Computed values

monoclinic Sn<sub>2</sub>Ni<sub>3</sub>Sb<sub>2</sub> (C2/m, #12) (ε_[001] = +1.5%, uniaxial) was studied in MACE-MPA-0 (machine-learned potential), where its volume equals 18.6 Å³/atom. Within PBE+U, Ba2FeWO6 (I4/mmm) is found to have a net magnetic moment of 0.00 μB/atom. Within revPBE, W4Ni3 (Fmm2) is found to have a density of states within about 0.2 eV of the Fermi level of 0.840 states/eV per atom. Within r2SCAN, tetragonal Co<sub>2</sub>LaBaO<sub>6</sub> (P4/mmm, #123) (collinear AFM, moments changing sign from one (001) plane to the next) (remark: doubtful) is found to have a net magnetic moment of 0.00 μB/atom. Experiment gives Ba0.5La0.5CoO3 (P4/mmm) a saturation moment per atom of 0.4 μB (5 K, SQUID magnetometry). rhombohedral Ni<sub>3</sub>SeO<sub>6</sub> (R3, #146) was studied in PET-OMat-S (machine-learned potential) (remark: without LO-TO splitting), where its highest zone-center phonon frequency equals 627 cm-1. B2 MgLa (Pm-3m, #221) was studied in PBE, where its volume equals 31.1 Å³/atom. In experiments on it, the volume is 31.17 Å³/atom (diffraction). Within rigid-ion Morse (force field), Ba2SrTi3O9 (P4mm) (-1.2% biaxial strain in the (001) plane) (remark: doubtful) is found to have an energy relative to the unstrained cell of 2.638 meV/atom and a mean in-plane stress, positive in tension of -2.842 GPa. rhombohedral Pb<sub>2</sub>SeTe (R-3m, #166) ((0001) plane strained biaxially by +1%) was studied in PET-OMat-S (machine-learned potential) (remark: without LO-TO splitting), where its highest zone-center phonon frequency equals 116 cm-1.